Simulation summary

DFT (PBEsol) gives a sheet of WMoSe4 an electron affinity (EA) of 3.79 eV. DFT (r2SCAN) gives lanthanum scandium oxide (LaScO3) in P3m1, No. 156 a calculated direct band gap of 4.170 eV. Experimentally, LaScO3 (Pnma) has a band gap of 6.0 eV (onset of optical conductivity).